DFT results

When InGa2F9 [P-3c1] is calculated with r²SCAN, the calculated band gap is 5.69 eV. We ran r²SCAN on orthorhombic Y2Ru2Sn intermetallic [Immm, no. 71] and found that its magnetic moment is 0.00 μB/atom. When the (10-10) surface plane of hexagonal Al2 F6 H3 Rb3 [P63/m, no. 176] is calculated with r2SCAN+rVV10, the semilocal ionisation energy is 4.99 eV and the semilocal electron affinity is 0.42 eV. When cubic rubidium bismuth oxide (RbBiO3) [Fd-3m, no. 227] is calculated with r²SCAN, the shear modulus is 53 GPa and the Young's modulus is 134 GPa. When Sc6GeC2Se3 [C2/m] is calculated with r²SCAN, the formation energy is -1.34 eV/atom. When TlVO3 [P21/m] is calculated with r2SCAN+rVV10, the bulk modulus is 35 GPa. We ran r2SCAN+D4 on BiSb3O4(AsO4)4 [P1] and found that its shear modulus is 42 GPa and its Young's modulus is 103 GPa. When the (0001) surface plane of hexagonal iridium tin antimonide (Ir2Sn2Sb) [P63/mmc, no. 194] (sites: 1) is calculated with RPA, on RPBE's structures, the adsorption energy of H in the RPA is -0.09 eV, the adsorption energy of S in the RPA is -0.62 eV and the adsorption energy of H less that of S in the RPA is 0.53 eV. We ran r²SCAN on the (100) surface plane of cubic Mn2NbGa intermetallic [Fm-3m, no. 225] and found that its surface energy is 1.12 J/m2. We ran r2SCAN+D4 on Bi3O2S3 [I4/mmm] and found that its density is 7.61 g/cm³ and its energy above competing phases is 32 meV/atom. When tetragonal Nb4CoGa intermetallic [P4/mcc, no. 124] (temperature: 300) is calculated with r²SCAN (remark: without scattering by electrons; metallic, and in good metals electrons carry most of the heat; the lattice part leaves out scattering by electrons, so may be too high), the lattice thermal conductivity in its best direction at 300 K by the Boltzmann equation in r2SCAN is 20.44 W/(m K), the mean lattice thermal conductivity with one isotope of each element at 300 K by the Boltzmann equation in r2SCAN is 16.07 W/(m K), the lattice thermal conductivity along a at 300 K by the Boltzmann equation in r2SCAN is 13.78 W/(m K), the lattice thermal conductivity along b at 300 K by the Boltzmann equation in r2SCAN is 13.78 W/(m K) and the lattice thermal conductivity along c at 300 K by the Boltzmann equation in r2SCAN is 20.44 W/(m K). When rhombohedral actinium hafnium nitride (AcHfN2) [R-3m, no. 166] is calculated with r²SCAN, the shear modulus is 117 GPa and the Young's modulus is 289 GPa. We ran r2SCAN+rVV10 on rhombohedral Ca4 Mg1 S3 Te2 [R-3m, no. 166] and found that its shear modulus is 38 GPa and its Young's modulus is 92 GPa. We ran GGA-PBEsol on trigonal C6 Ga3 In1 Sb1 Zr10 [P3m1, no. 156] and found that its volume is 16.6 Å³/atom. We ran r2SCAN+D4 on triclinic (C16H17ONTe)(C16H17O2N) [P1, no. 1] and found that its magnetic moment is 0.00 μB/atom. When monoclinic potassium manganese hafnium oxide (K3Mn2HfO6) [C2, no. 5] is calculated with r2SCAN+U, the volume is 13.6 Å³/atom. We ran HSE on spinel Y2CdSe4 [Fd-3m] and found that its calculated band gap is 1.48 eV. We ran r2SCAN+rVV10 on tetragonal Ag1 Ba4 F4 Li1 Na2 Te4 [P-4m2, no. 115] and found that its shear modulus is 23 GPa and its Young's modulus is 58 GPa. When tetragonal strontium cobalt silicide (SrCo7Si3) [P4/nmm, no. 129] is calculated with r²SCAN, the formation energy is -0.29 eV/atom. We ran HSE on rhombohedral Ni3 O6 Te1 [R3, no. 146] and found that its calculated least direct gap is 3.61 eV, its density is 6.40 g/cm³ and its energy above competing phases is -44 meV/atom. Measurements on Ni3 O6 Te1 (R3) find an optical gap of 2.6 eV (roughly, the onset of strong interband transitions, at 4.2 and 300 K, from optical transmittance, on a single crystal). We ran r²SCAN on CaTi2Ta4N10 [Amm2] and found that its volume is 12.1 Å³/atom. When hexagonal lanthanum zirconium antimonide (La3ZrSb5) [P63/mcm, no. 193] is calculated with r2SCAN+rVV10, the volume is 28.5 Å³/atom. When orthorhombic barium phosphide (Ba5P3) [Pnma, no. 62] is calculated with r2SCAN+rVV10, the formation energy is -1.17 eV/atom. When monoclinic Ge2 Na1 O5 Rb1 [P21/c, no. 14] is calculated with r²SCAN, the hole self-trapping energy is 1.20 eV and the depth of the self-trapped hole's level is 2.61 eV.